Na₂H₃CO₄F (P2₁/m), (010) biaxial strain, ε = -2% by HSE06@PBE => calculated bandgap 7.3 eV
HfAl₂CaO₆ (Imm2), at 9 gigapascals by mBJ => calculated bandgap 5.8 eV
AlGaYN₃ (P3m1), keeping the InGaAlN₃ lattice by GW (G0W0@LDA) => calculated bandgap 2.8 eV
lead(II) oxide (PbO) (P4/nmm), keeping the SnO lattice by DFT-LDA => calculated bandgap 0.3 eV; vs experiment: unstrained PbO (α, P4/nmm): band gap 1.96 eV (direct)
rocksalt magnesium oxide, (001) biaxial strain, ε = +2% by GW (G0W0@PBE) => calculated bandgap 6.8 eV; vs experiment: unstrained MgO (Fm-3m): band gap 7.8 eV
β-Y2Si2O7 (C2/m) by hybrid DFT (HSE06) => calculated bandgap 6.6 eV
Ba2SnTiO6 (Fm-3m), +2% biaxial strain in the (001) plane by PBE0 => calculated bandgap 4.6 eV
ordered Hf₀.₇₅Zr₀.₂₅SiS (I4mm), +1.6% biaxial strain parallel to (100), zero out-of-plane strain by DFT (PBEsol) => calculated bandgap 0.0 eV
Ge2ZrSiO6 (Pmm2), on the lattice of Ge2ZrTiO6 by hybrid DFT (HSE06) => calculated bandgap 2.7 eV
NbTiSr₂O₆ (P4/mmm), +1.6% [001] uniaxial strain by DFT (r2SCAN) => calculated bandgap 0.0 eV
Mo₃TaN₄ (P2/m) by DFT (PBE) => calculated bandgap 0.0 eV
A-type lanthanum oxide by GW (G0W0@PBE) => calculated bandgap 5.7 eV; vs experiment: band gap 6.0 eV (indirect, approximate)
Ga₃P₂As (P4̄m2), +2.25% [100] uniaxial strain by DFT (PBE) => calculated bandgap 1.2 eV
VNa₃As₂Cl₂ (Fmm2), keeping the Na₃VP₂Cl₂ lattice by DFT (PBE) => calculated bandgap 0.5 eV
niobium diselenide (NbSe₂), 2D form, +1% in-plane biaxial strain by DFT-LDA => calculated bandgap 0.0 eV
ordered Hf₀.₅Ti₀.₅Si₂N₄ (Pm) by r2SCAN+rVV10 => calculated bandgap 2.3 eV
MoOS (F-43m) by hybrid DFT (HSE06) => calculated bandgap 1.5 eV
AlCuSiSe₄ (I4̄) by DFT-LDA => calculated bandgap 1.6 eV
SnHfSi₂O₈ (Pm), +3% biaxial strain parallel to (001), zero out-of-plane strain by HSE06@PBE => calculated bandgap 3.8 eV
ordered W₀.₅Mo₀.₅S₂ (P6̄m2), at 4.5 gigapascals by r2SCAN+rVV10 => calculated bandgap 0.8 eV; vs experiment: W0.5Mo0.5S2 (alloy, P63/mmc) at ambient pressure: band gap 1.4 eV (photoluminescence at ambient conditions)
B1 strontium sulfide, at 6 gigapascals by HSE06@PBE => calculated bandgap 3.3 eV; vs experiment: SrS (Fm-3m) at ambient pressure: band gap 4.1 eV
NiSrO₂ (Pnma) by DFT (PBEsol) => calculated bandgap 0.0 eV
Ni₃Fe₃Si₂ (Pmmm), +2% biaxial strain parallel to (100), zero out-of-plane strain by DFT (PBEsol) => calculated bandgap 0.0 eV
ordered PbS₀.₂₅Se₀.₃₇₅Te₀.₃₇₅ (Pmm2), +1% [001] uniaxial strain by HSE06@PBE => calculated bandgap 0.8 eV
ordered Ge₀.₅Si₂.₅N₄ (Pm), (010) biaxial strain, ε = +3% by r2SCAN0 => calculated bandgap 6.2 eV
Al₂GaN₃ (P3m1), +4.5% shear deformation between [112̄0] and [11̄00] by GW (G0W0@LDA) => calculated bandgap 4.2 eV; vs experiment: Al2GaN3 (alloy, P63mc): band gap 4.87 eV (film, optical transmittance and reflectance)
HgAg₅SbO₆ (P3̄1c) by PBE+D3 => calculated bandgap 0.0 eV
CdPbSSe (P6₃mc), -2.25% [0001] uniaxial strain by GLLB-SC => calculated bandgap 2.1 eV
ordered Ga₀.₂₅Al₀.₇₅Sb (Amm2) by DFT (PBEsol) => calculated bandgap 0.5 eV
baddeleyite (zirconia) by HSE06@PBE => calculated bandgap 5.6 eV; vs experiment: band gap 5.5 eV
Ga₂InYN₄ (P2/m), keeping the YInAl₂N₄ lattice by HSE06@PBE => calculated bandgap 1.7 eV
Ga2O3 (R3m) by GW (G0W0@PBE) => calculated bandgap 3.5 eV; vs experiment: Ga2O3 (phase not stated): band gap 4.6 eV (probably optical gap)